- ordered Ga$_{0.5}$Al$_{0.5}$P$_{0.5}$As$_{0.5}$ (#156), (0001)-plane biaxial strain: -0.5%: PET-OMat-S (machine-learned potential) elastic strain energy 0.586 meV per atom, average in-plane stress (tensile positive) -0.853 GPa
- VS (#63): PBE+D3(BJ)-ATM electronic DOS in a window of about ±0.4 eV centered on the Fermi energy 0.743 states/eV per atom
- Al5P2As3 (R3m): GFN1-xTB (tight binding) V/N 21.5 Å^3/atom
- Au$_3$CsO$_2$ (#164): PBE V/N 28.8 Å^3/atom
- PbSrPI (#25): PBE+D3(BJ) ΔH$_f$ -0.69 eV per atom
- MnCd$_3$Se$_4$ (#25): r2SCAN reciprocal of the direction-averaged inverse hole effective mass 0.350 m₀, largest local magnetic moment (spin contribution) 4.301 Bohr magnetons
- MoMn (Cmmm): MACE-MPA-0 (machine-learned potential) V/N 13.7 Å^3/atom
- NiCuBaSb$_2$ (#119), keeping the BaCuNiAs$_2$ lattice: PBE electronic DOS in a window of about ±0.2 eV centered on the Fermi energy 0.438 states/eV per atom
- Hf$_2$ZnCaO$_6$ (#123): PBE V/N 13.5 Å^3/atom
- alpha-quartz SiO2 (P3221), -4.5% biaxial strain in the (0001) plane: non-SCC DFTB (tight binding) V/N 11.3 Å^3/atom; vs expt.: unstrained SiO2 (P3221): volume = 12.58 Å³/atom (298 K, diffraction)
- α-Si$_3$N$_4$ (#159), (11$\bar{2}$0)-plane biaxial strain: -1%: PBEsol elastic strain energy 3.128 meV per atom, average in-plane stress (tensile positive) -4.640 GPa
- Hf2TiC3 (P-3m1): PW91 calculated energy band gap 0.00 eV
- Ti2Nb3ZrN6 (P3m1): SevenNet-l3i5 (machine-learned potential) (remark: without LO-TO splitting) top zone-centre optical mode 587 1/cm
- PbFCl-type YOCl, (110)-plane biaxial strain: +3%: PBE static dielectric constant κ 28.8
- In7P (P-6m2): PBE V/N 26.1 Å^3/atom
- ordered SnSe$_{0.25}$Te$_{0.75}$ (#123): PET-OMat-S (machine-learned potential) G$_H$ 20.16 GPa, E$_{VRH}$ 51.53 GPa, c$_{11}$ 64.88 GPa, c$_{12}$ 44.46 GPa, c$_{13}$ 6.42 GPa, c$_{33}$ 104.2 GPa
- PtRu$_2$Nb (#225): PBEsol (remark: doubtful: the cell is unstable against strain in DFT) c$_{11}$ 177.5 GPa, c$_{12}$ 329.4 GPa, c$_{44}$ 154.0 GPa
- Al$_2$YLaO$_6$ (#121), +0.8% uniaxial deformation along [100]: SevenNet-0+D3(BJ) (machine-learned potential) V/N 10.6 Å^3/atom
- ordered In$_{0.5}$Ga$_{0.5}$S$_{0.25}$Se$_{0.75}$ (#156), (0001)-plane biaxial strain: -2%: PBEsol calculated smallest direct gap 0.971 eV
- InGa5As6 (P3m1), -3% uniaxial strain along [0001], other dimensions held: PBEsol (remark: doubtful: the gap is so narrow that the bands may be crossed or inverted) calculated smallest direct gap 0.095 eV
- CSi$_2$N$_4$ (#11): GFN1-xTB (tight binding) reciprocal of the direction-averaged inverse hole effective mass 1.983 m₀, G$_H$ 109.7 GPa, E$_{VRH}$ 286.9 GPa, ν (Hill average) 0.308, Vickers hardness (empirical model) 16.56 GPa
- hexagonal close-packed Zr: PBEsol wavenumber of the lowest-lying optical phonon at the Brillouin zone centre (negative if imaginary) 67.77 1/cm
- NbLi$_3$O$_4$ (#62): PET-OMat-S+D3(BJ) (machine-learned potential) V/N 11.5 Å^3/atom; vs expt.: NbLi3O4 (C2/m): volume = 9.48 Å³/atom (300 K, diffraction)
- Fe3PdN (Pm-3m): BLYP V/N 12.1 Å^3/atom
- AuBi (P4/nmm), on the lattice of InBi: LDA electronic DOS in a window of about ±0.4 eV centered on the Fermi energy 0.730 states/eV per atom
- ordered In$_{0.75}$Sc$_{0.25}$N (#215), keeping the Y$_3$ScN$_4$ lattice: PBE calculated energy band gap 0.70 eV
- InTaZrC (#187): PET-OMat-S (machine-learned potential) c$_{44}$ 83.39 GPa, ν (Hill average) 0.249, v$_L$ (polycrystal) 5.021 km s⁻¹, polycrystalline transverse sound velocity 2.901 km s⁻¹, Debye temperature from elastic constants 372.8 K
- ordered In$_{0.5}$Ga$_{0.5}$Se$_{0.5}$Te$_{0.5}$ (#160): r2SCAN+D3(BJ) V/N 29.8 Å^3/atom
- Cd$_3$Se$_2$Te (#156), shear strain of +1.2% between the [1$\bar{1}$00] and [11$\bar{2}$0] directions: PBE elastic strain energy 0.234 meV per atom, τ$_{shear}$ 0.189 GPa
- ordered BaZr$_{0.5}$Ti$_{0.5}$O$_3$ (#225), (001)-plane biaxial strain: +2%, cell clamped out of plane: HSE03 calculated smallest direct gap 3.501 eV
- SnNb$_2$C MAX phase: PBEsol c$_{33}$ 279.6 GPa, c$_{44}$ 110.6 GPa
- chalcopyrite ZnSiAs$_2$ (#122), (001)-plane biaxial strain: -2%: PBEsol (remark: without LO-TO splitting) top zone-centre optical mode 401 1/cm